Task: estimate the VASP (PBEsol) result for H in Rh containing 2 ppm Pt at 130 °C.
Answer: migration barrier 0.554 eV, trap's binding energy 0.0132 eV, log10 of the apparent D in m²/s -13.24 and log10 of the permeability in mol/(m s Pa^½) -14.59

Q: What does DFT-r2SCAN give for LiMoO₂(PO₄) (#70)?
A: The volume is 14 Å³ per atom.
Measurements on LiMoO2(PO4) (P21/c) find a volume of 12.47 Å³/atom (293 K, diffraction).